Simulation summary

## BiSbTe3 (R3m), uniaxial strain ∥ [1-100]: +2.25%
PBEsol+D3(BJ) results
volume: 31.9 Å³/atom

## Hf2VC3 (P-3m1)
SevenNet-l3i5 (machine-learned potential) results
Voigt–Reuss–Hill shear modulus: 167.3 GPa
VRH-averaged elastic modulus E: 411.5 GPa
c11: 475.6 GPa
c12: 145.4 GPa
c13: 151.8 GPa
c33: 437.8 GPa

## GeBi2Te4, two-dimensional (2D) nanosheet, strained +3% along both in-plane axes
r²SCAN results
lowest zone-center optical phonon frequency (negative if imaginary): -53.49 1/cm

## Nb2O5 (Pbam), uniaxial strain ∥ [010]: +0.5%
r²SCAN results
calculated Eg^dir: 3.077 eV
lab value: unstrained Nb2O5 (orthorhombic, Pbam): band gap 3.5 eV

## PtGe (F-43m)
LDA (VWN) results
near-Fermi-level density of states (DOS, window half-width ≈ 0.2 eV): 0.425 states/eV per atom
average Fermi velocity: 9.361 10⁵ m/s

## rutile WO2 (P4_2/mnm)
LDA results
ρ: 11.06 g cm⁻³
mean nearest-neighbour (NN) spacing: 1.956 angstrom
unit-cell edge length a: 4.933 angstrom
cell parameter along the c axis: 2.665 angstrom
average of the 6 shortest interatomic distances from the W site: 2.005 angstrom
lab value: WO2 (monoclinic, P21/c): density 10.8 g/cm³ (298 K)

## VCuBr2F (P2/m)
PET-OMat-S (machine-learned potential) results
lowest zone-center optical phonon frequency (negative if imaginary): 19.80 1/cm

## ordered Si0.5Ge2.5P4 (Pm)
GGA-PBEsol results
average of the 3 shortest interatomic distances from the P site: 2.341 angstrom

## AlSb (F-43m), +1.5% biaxial strain in the (111) plane
RPBE results
strain energy: 4.530 meV atom⁻¹
average in-plane stress (σxx + σyy)/2 (tensile > 0): 1.531 GPa

## zinc-blende Si0.5Ge0.5 (F-43m)
WC results
calculated Eg^dir: 1.552 eV

## Pt2Ni2GeSi3 (Pm), +1.6% equibiaxial strain in (001)
GGA-PBEsol results
volume: 13.9 Å³/atom

## BaTiO3 (Amm2), under an applied pressure of 5 GPa
HSE06 results
calculated Eg^dir: 3.485 eV
lab value: BaTiO3 (tetragonal, P4mm) at ambient pressure: smallest direct gap 3.13 eV (single crystal, 298 K, from k^2 extrapolation, optical absorption edge)

## HfO2 (P4_2/nmc), uniaxial strain ∥ [100]: +1.6%
B3LYP results
calculated Eg^dir: 6.618 eV
lab value: unstrained HfO2 (monoclinic, P21/c): smallest direct gap 5.61 eV (powder, 300 K, diffuse reflectance)

## B2 HfPt (Pm-3m)
r²SCAN results
near-Fermi-level density of states (DOS, window half-width ≈ 0.2 eV): 0.721 states/eV per atom

## ordered Hf0.25Zr0.75S2, two-dimensional (2D) nanosheet
HSE06 results
calculated band gap Eg: 2.01 eV

## Sc2GeSnO7 (Cm)
MACE-MPA-0 (machine-learned potential) results
volume: 13.8 Å³/atom